Simulation summary

crystal & symmetry & system & method & volume per atom [Å³/atom] & observed \\
\hline
B20 NiSi & - & (001) plane strained biaxially by -2% & SCAN+rVV10 & 10.8 & unstrained NiSi (Pnma): volume = 12.09 Å³/atom (diffraction) \\
PbAg2SiSTe3 & Cm & - & MACE-MPA-0 (machine-learned potential) & 29.8 & - \\
hexagonal SrSe & P63/mmc, no. 194 & - & PET-OMAD-S+D3(BJ) (machine-learned potential) & 28.9 & SrSe (Fm-3m): volume = 30.23 Å³/atom (diffraction) \\
orthorhombic Cu5Ga & Cmmm, no. 65 & - & HSE & 12.4 & - \\